1. monoclinic Lu2YN2I3 (space group No. 12): r2SCAN+rVV10 volume 25.7 Å³/atom
2. monoclinic NaYSiSe4 (space group No. 4): a learned potential, on a structure that the potential relaxed and DFT didn't volume by a learned potential, on a structure that it relaxed and DFT didn't 25.96 Å³ per atom, formation energy by a learned potential, on a structure that it relaxed and DFT didn't -1.347 eV per atom, energy above rivals by a learned potential, on a structure that it relaxed and DFT didn't 20 meV per atom
3. tetragonal NpRhIn5 (space group No. 123): r2SCAN density 9.36 g/cm³, energy above competing phases -29 meV/atom, cohesive energy 3.58 eV/atom, states at Fermi level 0.32 per eV per atom
4. EuZn2As2 (space group P-3m1): r2SCAN bulk modulus 63 GPa
5. monoclinic Lu2HgF8 (space group No. 12): r2SCAN density 8.64 g/cm³, energy above competing phases 52 meV/atom, cohesive energy 5.05 eV/atom
6. K5Ni2O6 (space group Immm): r2SCAN energy of formation -1.27 eV/atom
7. RbTlSe2 (space group I-42d): PBE calculated least direct gap 0.64 eV
8. tetragonal BeAl2C2 (space group No. 122): r2SCAN bulk modulus 178 GPa
9. monoclinic Tl7O2F3 (space group No. 8): HSE06 calculated least direct gap 1.51 eV
10. Li7N2F (space group R-3m): HSE06 calculated least direct gap 3.28 eV
11. RbAlF4 (space group P4/mmm): r2SCAN volume 14.0 Å³/atom; vs expt.: volume 14.07 Å³/atom (diffraction)
12. monoclinic Na2FeInO4 (space group No. 10): HSE06 calculated least direct gap 3.58 eV